{"formula": "orthorhombic FeCo₃Ni₂Zn₂N₂", "sg": "Fmmm", "xc": "DFT-PBEsol", "magnetic moment [μB/atom]": 0.42}
{"formula": "MnCoIrSn", "sg": "Pmmm", "xc": "optB88-vdW", "magnetic moment [μB/atom]": 1.14}
{"formula": "orthorhombic Ni₃Au₃Ag₂", "sg": "Fmm2", "xc": "DFT (LDA)", "remark": "doubtful", "magnetic moment [μB/atom]": 0.06}
{"formula": "hexagonal Fe₃Sn", "case": "-1% uniaxial strain along [1-100]", "xc": "BLYP", "magnetic moment [μB/atom]": 1.77, "measured": "unstrained Fe3Sn (P63/mmc): saturation moment per atom 1.7 μB (single crystal, 2 K, SQUID magnetometry)"}
{"formula": "cubic Sc₃FeO", "sg": "Pm3̄m", "case": "-1% biaxial strain in the (111) plane", "xc": "r2SCAN+rVV10", "magnetic moment [μB/atom]": 0.23}
{"formula": "CrCuTe4", "sg": "P2/m", "case": "+1.5% biaxial strain in the (100) plane", "xc": "DFT (LDA)", "magnetic moment [μB/atom]": 0.44}
{"formula": "TiMn7Ge4", "sg": "C2/m", "xc": "DFT-PBEsol", "magnetic moment [μB/atom]": 0.62}
{"formula": "antiperovskite Co₃MgC", "xc": "DFT-r2SCAN", "remark": "doubtful: the cell isn't fully relaxed", "magnetic moment [μB/atom]": 0.76}